DFT results

Calculations on orthorhombic TaNbO5 (Pmn21, no. 31) with PBEsol yield a ΔE_f of -2.8 eV/atom. Calculations on the (110) face of cubic ZnTe (6.6 Å film) with PBE yield a calculated E_g^dir of 1.791 eV. In the lab, bulk ZnTe (F-43m) shows a band gap of 2.26 eV (298 K). With PBEsol, we obtain for the (001) face of monoclinic MgAl4 (C2/m, no. 12) (18.7 Å film) a mean distance to the closest neighbouring atom of 2.836 angstrom, an extent of the slab's atomic coordinates along the surface normal of 17.33 angstrom and a separation of the closest pair of atoms of 2.817 angstrom. Calculations on the (110) surface of CuInTe2 (I-42d) (6.5 Å film) with LDA yield an E_vac − E_VBM of 5.0 eV. With SevenNet-0 (machine-learned potential), we obtain for the neutral nickel vacancy (V(Ni)) (13-fold site) in trigonal PtNiSi (P3m1, no. 156) (24-atom cell, from the pure elements) a formation energy E_f of 1.0 eV. Calculations on the (111) face of fluorite CdF2 (9.5 Å film) with PBEsol (remark: doubtful: it includes the strain energy of another functional's geometry) yield a surface energy per unit area of 0.4 J/m^2. With PBE, we obtain for orthorhombic RuNiCu2Al4 (Cmmm, no. 65) an electronic density of states near the Fermi level (within about 0.4 eV) of 0.381 states/eV per atom. With PBEsol+SOC, we obtain for substitutional cadmium on the silver site (Cd(Ag)) (next to 9 Ag and 3 Sn) in trigonal Ag2AuSn (P3m1, no. 156) (25% Cd) an electronic density of states near the Fermi level (within about 0.4 eV) of 0.331 states/eV per atom. Calculations on the neutral fluorine interstitial (F(i)) in 2H graphite (C) (36-atom cell, from the pure elements) with rVV10 yield a formation energy E_f of 0.5 eV. With PBE, we obtain for substitutional boron on the silicon site (B(Si)) in rhombohedral Ru4GeSi3 (R3, no. 146) (1 in 12) a calculated energy gap between occupied and unoccupied states of 0.000 eV. With rev-vdW-DF2, we obtain for rhombohedral PbSi4C4Sn (R3m, no. 160) a ΔE_f of -0.1 eV/atom. With r2SCAN, we obtain for substitutional sodium on the hafnium site (Na(Hf)) in trigonal HfZr2N3 (P-3m1, no. 164) (25% Na) an electronic density of states near the Fermi level (within about 0.4 eV) of 0.265 states/eV per atom. Calculations on the (11-20) face of rhombohedral CdZn4Se3Te2 (R3m, no. 160) (8.3 Å film) with PBEsol yield a calculated bandgap energy of 1.6 eV. With LDA, we obtain for the (11-20) surface of Na3LiS4 (P-6m2) (4.3 Å film) an E_vac − E_VBM of 3.9 eV. With HSE06@PBE, we obtain for rhombohedral GaAlO3 (R-3c, no. 167) a calculated bandgap energy of 4.8 eV. Experimentally, GaAlO3 (alloy, R-3c) has a band gap of 6.45 eV (film, XPS energy-loss onset). Calculations on substitutional gallium on the indium site (Ga(In)) in corundum-type In2O3 (R-3c, no. 167) (1 in 12) with HSE06@PBE yield a calculated width of the largest electronic gap close to E_F of 2.442 eV and a calculated energy gap between occupied and unoccupied states of 2.442 eV. Measurements on undoped In2O3 (corundum type, R-3c) find a band gap of 3.0 eV (approximate). With LDA, we obtain for neutral zinc on the tin site (Zn(Sn)) (site 2 of 2) in rhombohedral MgZnSn2O6 (R3, no. 146) (40-atom cell, from the pure elements) a formation energy E_f of 4.5 eV. With revPBE, we obtain for monoclinic Ge4Bi3SbTe10 (Pm, no. 6) (remark: doubtful: the k-points may have missed a band edge, or a crossing of bands) an electron effective mass m* of 0.22 m₀. With r2SCAN, we obtain for monoclinic Si2GeSn (Cm, no. 8) a lattice parameter a of 15.21 angstrom, a unit cell dimension b of 4.053 angstrom, a lattice parameter c of 7.052 angstrom, a density ρ of 4.269 g/cm3, a mean distance to the closest neighbouring atom of 2.432 angstrom and a β (conventional cell) of 117.6 deg. With PBE+D3(BJ), we obtain for a nanosheet of rhombohedral Zn2PI (R3m, no. 160) (2 layers) (remark: doubtful) an E_vac − E_VBM of 4.4 eV. Calculations on hexagonal WMoO4 (P-6m2, no. 187) with PET-OMat-S+D3(BJ) (machine-learned potential) yield a single-crystal elastic constant C44 of 9.15 GPa. Calculations on tetragonal MgZnO2 (P-4m2, no. 115) with PBEsol (remark: doubtful: it includes the strain energy of another functional's geometry) yield a ΔE_mix vs. F-43m ZnO and F-43m MgO of -12.91 meV per atom. With GFN1-xTB (tight binding), we obtain for the neutral silicon vacancy (V(Si)) (next to 2 C) in tetragonal Si3C (P-4m2, no. 115) (32-atom cell) an electronic density of states near the Fermi level (within about 0.4 eV) of 0.221 states/eV per atom. Calculations on monoclinic Na3InCo2O6 (C2/m, no. 12) with PET-OMat-S (machine-learned potential) yield a Voigt–Reuss–Hill shear modulus of 66.46 GPa, a Young's modulus (Voigt–Reuss–Hill average) of 164.9 GPa, a highest Gamma-point phonon wavenumber of the calculated cell of 539.9 1/cm, a ΔE_mix vs. R-3m NaCoO2 and R-3m NaInO2 of 58.23 meV per atom, a Hill-averaged Poisson ratio of 0.241 and a v_L (polycrystal) of 6.171 km/s. Calculations on cubic SrPbTiSnO6 (F-43m, no. 216) with revPBE yield a ΔE_f of -2.2 eV/atom. With PBEsol+D3(BJ), we obtain for the (10-11) surface of hexagonal La2O2S (P-3m1) (12.4 Å film) an E_vac − E_VBM of 4.8 eV. With LDA, we obtain for Sb substituting for Sn (site 2 of 2) in MoReSn2S8 (Pmm2) (1 in 4) an electronic density of states near the Fermi level (within about 0.4 eV) of 0.360 states/eV per atom. Calculations on monoclinic CsRbLa2Si8 (C2, no. 5) with PET-OMat-S (machine-learned potential) yield a ΔE_f of -0.1 eV/atom. Calculations on a neutral Br vacancy (site 2 of 3) in Ta2Br5Cl3 (Cm) (30-atom cell) with r²SCAN+D3(BJ) yield a total spin moment m_s of the cell of 1 μB and a largest on-site spin moment of 0.272 μB. Calculations on orthorhombic Na3Ag2Cl5 (Immm, no. 71) with r2SCAN yield a Voigt–Reuss–Hill shear modulus of 13.93 GPa and a Young's modulus (Voigt–Reuss–Hill average) of 36.92 GPa. With PBE, we obtain for the (100) face of orthorhombic ZrTiSi2 (Pmn21, no. 31) (3.7 Å film) a workfunction of 4.1 eV. Calculations on rhombohedral GeSb2Te4 (R3m, no. 160) with MACE-MPA-0 (machine-learned potential) (remark: doubtful: it includes the strain energy of another functional's geometry) yield a ΔE_f of -0.1 eV/atom. In experiments on GeSb2Te4 (layered tetradymite-like, R-3m), the formation enthalpy is -79.14 kJ/mol, or -0.1172 eV/atom (298 K, silver-saturated, extrapolated from 455-505 K, EMF of galvanic cells).